With r²SCAN+D3(BJ), we obtain for a neutral Li interstitial in In6AlP6As (space group R3m) (42-atom cell, from the pure elements) (remark: doubtful: it includes the strain energy of another functional's geometry) a defect formation energy of 0.19 eV. With SevenNet-l3i5 (machine-learned potential), we obtain for the (1 0 1) facet of Ge2 Hf2 Ti1 (space group P4/mbm) (9.8 Å slab) a specific surface energy of 1.84 J m-2. Calculations on Ge1 P1 Ru2 Sr1 (space group I4mm) with hybrid DFT (HSE06) yield a density of states N(E) averaged over approximately EF ± 0.4 eV of 0.351 states/eV per atom. With DFT (PBEsol), we obtain for Ga5As3Sb2 (space group I-4m2) a cell volume per atom of 24.9 Å3/atom. With WC, we obtain for substitutional zinc on the copper site (site 3 of 3) in Cu9 La1 Sr2 (space group C2/m) (substituted fraction x = 1/27) (remark: doubtful: it includes the strain energy of another functional's geometry) a substitutional energy of -0.28 eV. Calculations on a neutral vacancy on the sodium sublattice in Na1 O2 Tl1 (space group P6₃/mmc) (cell size N_atoms = 32) with r²SCAN+D3(BJ) yield a calculated largest energy gap near the Fermi level of 0.880 eV and a calculated ε(lowest unoccupied) − ε(highest occupied) of 0.000 eV. Calculations on ZrMo2Se4Te2 (space group Cm) with r²SCAN+D3(BJ) yield a cell volume per atom of 23.6 Å3/atom. Calculations on a sheet of WO2Cl2 (space group Cc) (2 layers) with HSE12s yield an electron affinity χ of 5.83 eV. Calculations on the (10-10) surface of MgZn2O3 (space group P-3m1) (10.4 Å film) with HSE12s yield a calculated electronic band gap of 1.56 eV. Measurements on MgZn2O3 (alloy, P63mc) find a band gap of 3.99 eV (film, optical transmission). Calculations on the (1 0 1) facet of Mo2 Nb1 W3 (space group P4/mmm) (12.0 Å slab) with hybrid DFT (HSE06) yield a calculated electronic band gap of 0.00 eV. With DFT (PBEsol), we obtain for the (110) surface of Zr2TaFe (space group P4mm) (10.9 Å film) a specific surface energy of 1.91 J m-2. Calculations on Si1 Ta1 W1 (space group Ima2) with PET-MAD-S 1.6 (machine-learned potential) yield a cell volume per atom of 15.1 Å3/atom. Calculations on Cu1 Ir3 (space group C2/m) with DFT (PBEsol) yield a density of states N(E) averaged over approximately EF ± 0.4 eV of 0.915 states/eV per atom. With DFT (PBEsol), we obtain for Fe1 La2 Ru1 Si4 (space group Amm2) a B0 of 121 GPa. With r²SCAN+D3(BJ), we obtain for a neutral magnesium-on-aluminum antisite defect in Ag4 Al1 Mg3 (space group R3̄m) (32-atom supercell, referenced to the pure elements) (remark: doubtful: it includes the strain energy of another functional's geometry) a defect formation energy of -0.23 eV. Calculations on a neutral Sn-on-Rh antisite (10-fold site) in HfRhSn (space group P-62c) (36-atom cell) with hybrid DFT (HSE06) yield a density of states N(E) averaged over approximately EF ± 0.4 eV of 0.267 states/eV per atom. With DFT (r2SCAN), we obtain for Cl1 Cr2 F2 I5 Tl4 (space group C2/m) a cell volume per atom of 30.4 Å3/atom. With DFT (PBEsol), we obtain for the (110) surface of MgGa5 (space group C2/m) (3.7 Å film) an E_vac − EF of 4.37 eV. Calculations on Ge substituting for N (5-fold site) in K2BC3N3 (space group Fdd2) (1 in 12) with optB88-vdW yield a total spin magnetic moment of the cell of 1 Bohr magnetons and a maximum atom-resolved spin moment of 0.346 Bohr magnetons. With DFT (PBEsol), we obtain for substitutional manganese on the cobalt site in As1 Co1 Ni1 (space group F4̄3m) (substituted fraction x = 1/8) a substitutional energy of 0.20 eV. With r²SCAN+D3(BJ)-ATM, we obtain for La1 Pt2 Y1 (space group Amm2) a density of states N(E) averaged over approximately EF ± 0.4 eV of 0.647 states/eV per atom. With DFT (r2SCAN), we obtain for substitutional arsenic on the iron site in Al6 Fe1 (space group Cmcm) (substituted fraction x = 1/4) a density of states N(E) averaged over approximately EF ± 0.4 eV of 0.383 states/eV per atom. With hybrid DFT (HSE06), we obtain for Bi2 Ni1 O8 Pt1 (space group P2/m) a density of states N(E) averaged over approximately EF ± 0.4 eV of 0.017 states/eV per atom and a maximum atom-resolved spin moment of 1.711 Bohr magnetons. With optPBE-vdW, we obtain for the (1 0 0) facet of Pt7 Si2 Zn1 (space group I4/mmm) (7.9 Å slab) (remark: doubtful: it includes the strain energy of another functional's geometry) a specific surface energy of 1.74 J m-2. Calculations on a sheet of MgI2 (space group P3m1) (4 layers) with rVV10 yield an electron effective mass m* of 0.41 mₑ. With DFT (LDA), we obtain for the (1 0 0) facet of Hg3 S1 Te2 (space group Imm2) (6.7 Å slab) a specific surface energy of 0.29 J m-2. Calculations on the (0 1 0) facet of Ba1 Pt1 Zn3 (space group Cmc2₁) (18.0 Å slab) with N12 (remark: doubtful: the cells may differ in a second way, such as a distortion that only some of them made, so their differences needn't come from the stated change) yield an E_vac − EF of 2.52 eV. Calculations on Br4 Cs2 Yb1 (space group I4/mmm) with DFT (PBEsol) yield a B0 of 18 GPa. Calculations on a neutral F vacancy (2-fold site) in CsPb2F5 (space group I4/mmm) (32-atom cell) with DFT (r2SCAN) yield a total spin magnetic moment of the cell of 1 Bohr magnetons. With DFT (r2SCAN), we obtain for the (112̄0) facet of Al4 Cu2 Ti1 (space group R3m) (5.6 Å slab) an E_vac − EF of 4.04 eV. With SG4, we obtain for the (0 0 1) facet of Br3 Cd1 Tl1 (space group Pnma) (22.8 Å slab) a calculated Eg^dir of 2.893 eV. Calculations on Cd1 Hg4 Mg1 Se4 Te6 Zn4 (space group P1) with DFT (r2SCAN) yield a heat of formation of -0.51 eV atom⁻¹.